Calculated properties

Within DFT-PBEsol, Ba2LiAuO4 (P4/mmm) (remark: doubtful) is found to have a mean electronic dielectric constant ε$_{∞}$ of 4.609 and an orientationally averaged refractive index in the long-wavelength limit of 2.147.
Within DFT-PBEsol, monoclinic Cu$_{2}$SiS$_{3}$ (biaxially strained by +3% in the (001) plane) (remark: doubtful) is found to have a mean electronic dielectric constant ε$_{∞}$ of 9.294 and an orientationally averaged refractive index in the long-wavelength limit of 3.049.
Within DFT-PBEsol, BaTaNO2 (P4mm) (remark: doubtful) is found to have a mean electronic dielectric constant ε$_{∞}$ of 6.375 and an orientationally averaged refractive index in the long-wavelength limit of 2.525.
Within DFT-r2SCAN, KZrPO$_{5}$ (C2/c) (keeping the AgZrPO$_{5}$ lattice) is found to have a mean electronic dielectric constant ε$_{∞}$ of 3.238 and an orientationally averaged refractive index in the long-wavelength limit of 1.799.
Within DFT-PBEsol, Zn3HfTi2N6 (C2/m) (remark: doubtful) is found to have a mean electronic dielectric constant ε$_{∞}$ of 12.33 and an orientationally averaged refractive index in the long-wavelength limit of 3.511.
Within DFT-r2SCAN, Au$_{2}$SbAsS$_{4}$ (P1) is found to have a mean electronic dielectric constant ε$_{∞}$ of 8.038 and an orientationally averaged refractive index in the long-wavelength limit of 2.835.
sodium scandium bismuth oxide (NaScBi$_{2}$O$_{6}$) (R3) was studied in DFT-r2SCAN (remark: doubtful), where its mean electronic dielectric constant ε$_{∞}$ equals 5.853 and its orientationally averaged refractive index in the long-wavelength limit equals 2.419.
Ba2TiOS3 (Immm) (on the lattice of Ba2HfOS3) was studied in PBEsol+U (remark: doubtful), where its mean electronic dielectric constant ε$_{∞}$ equals 7.353 and its orientationally averaged refractive index in the long-wavelength limit equals 2.712.
Li$_{2}$ZnBr$_{2}$Cl$_{2}$ (Cmm2) was studied in DFT-PBEsol, where its mean electronic dielectric constant ε$_{∞}$ equals 2.968 and its orientationally averaged refractive index in the long-wavelength limit equals 1.723.
calcium strontium tungsten oxide (Ca$_{2}$SrWO$_{6}$) (C2/m) was studied in DFT-PBEsol, where its mean electronic dielectric constant ε$_{∞}$ equals 4.334 and its orientationally averaged refractive index in the long-wavelength limit equals 2.082.
Within PBEsol+U, lithium vanadium sulfide (LiVS$_{3}$) (Cm) is found to have a mean electronic dielectric constant ε$_{∞}$ of 6.115 and an orientationally averaged refractive index in the long-wavelength limit of 2.473.
Within DFT-PBEsol, c-indium sesquioxide (biaxially strained by -1.2% in the (001) plane) (remark: doubtful) is found to have a mean electronic dielectric constant ε$_{∞}$ of 4.859 and an orientationally averaged refractive index in the long-wavelength limit of 2.204. Experiment gives unstrained In2O3 (Ia-3) an electronic permittivity of 4.5 and a refractive index of 2.0778 (at 643.8 nm, minimum-deviation prism).